compound; symmetry; system; functional; result; measured
GaAlB2N4; Cm; (010) surface, 5.7 Å film; DFT-PBE; theoretical energy band gap 2.5 eV; -
hexagonal BaAlBO₃F₂; P6̄2c; La atom occupying a Ba lattice site, x_La = 25%; PBE0; "theoretical width of the largest electronic gap close to EF 7.794 eV; theoretical E_gap (HOMO-LUMO) 0.000 eV; total spin moment ms of the cell 1 μB; largest on-site spin moment 0.551 μB"; undoped BaAlBO3F2 (P-62c): optical gap 7.52 eV (UV absorption edge)